Q: What does r2SCAN meta-GGA give for Na2Nb3O6 (P-62m)?
A: The atomic volume is 12.0 Å³ per atom.

Q: What does r2SCAN meta-GGA give for Ti2OsC (I4mm)?
A: The atomic volume is 12.9 Å³ per atom.

Q: What does r2SCAN meta-GGA give for KBa2ClF4 (P4/mmm)?
A: The atomic volume is 23.3 Å³ per atom.

Task: estimate the r2SCAN meta-GGA result for SrZn<sub>2</sub>F<sub>6</sub> (#162).
Answer: atomic volume 14.1 Å³ per atom

In the lab, Ca2PdGe3 (P6/mmm) shows a volume of 21.82 Å³/atom (diffraction).
Q: What does r2SCAN meta-GGA give for Ca<sub>2</sub>PdGe<sub>3</sub> (#191)?
A: The atomic volume is 21.9 Å³ per atom.

Q: What does r2SCAN+rVV10 give for RbHg2AsBr2 (P-4m2, no. 115)?
A: The atomic volume is 33.0 Å³ per atom.

Q: What does r2SCAN meta-GGA give for CaIrH<sub>6</sub> (#160)?
A: The atomic volume is 11.2 Å³ per atom.

Q: What does r2SCAN meta-GGA give for ZrIr<sub>3</sub>B (#221)?
A: The atomic volume is 14.3 Å³ per atom.

Task: estimate the r2SCAN+rVV10 result for Na2BaSnS4 (I-42m).
Answer: atomic volume 26.1 Å³ per atom

Task: estimate the r2SCAN meta-GGA result for UHfC2 (R-3m).
Answer: atomic volume 13.9 Å³ per atom

Q: What does r2SCAN+rVV10 give for K<sub>2</sub>CrCl<sub>6</sub> (#139)?
A: The atomic volume is 24.4 Å³ per atom.

Task: estimate the DFT (PBE) result for TaTc<sub>2</sub>P (#225).
Answer: atomic volume 14.4 Å³ per atom